DFT results

| Crystal | Space group | Case | expt. | Method | Enthalpy of formation [eV/atom] |
|---|---|---|---|---|---|
| monoclinic Cl₄CrNa₂ | P2₁/c | - | - | r2SCAN+U | -1.77 |
| orthorhombic Bi₂Cs₂Pt | Cmcm | treated as non-magnetic | - | r2SCAN+rVV10 | -0.48 |
| tetragonal Cl₆CrCs₂ | I4/mmm | - | - | r2SCAN+U+rVV10 | -1.69 |
| tetragonal BLiO₄Zn₂ | I4̄ | - | - | DFT-r2SCAN | -2.05 |
| orthorhombic Al₁₇Mo₄S₃₂ | Cmm2 | - | - | DFT-r2SCAN | -1.17 |
| rhombohedral CoLiMg₂O₄ | R3̄m | - | - | r2SCAN+U | -2.17 |
| PbFCl-type europium oxychloride | P4/nmm | - | formation enthalpy -903.4 kJ/mol (solution calorimetry in 1.000 N HCl) | r2SCAN+rVV10 | -3.00 |
| tetragonal O₆Pa₂V | P4₂/mnm | - | - | r2SCAN+rVV10 | -3.48 |
| orthorhombic FeLiO₄Ti | Imma | - | - | DFT-r2SCAN | -2.50 |
| Cu2ZnTcO6 | P-1 | - | - | DFT-r2SCAN | -1.18 |
| trigonal Be₂MgP₂ | P3̄m1 | - | - | DFT-HSE06 | -0.57 |
| Y3SiTe6 | Cccm | - | - | DFT-r2SCAN | -1.30 |
| tetragonal Ca₃Cr₈O₁₆Zn | P4̄m2 | - | - | r2SCAN+U | -2.54 |
| trigonal As₂O₆Tl | P3̄1m | - | - | DFT-r2SCAN | -1.18 |
| orthorhombic CoGaTi | Pnma | - | - | DFT-PBE | -0.44 |
| BeTeO4 | I-4 | - | - | DFT-HSE06 | -1.38 |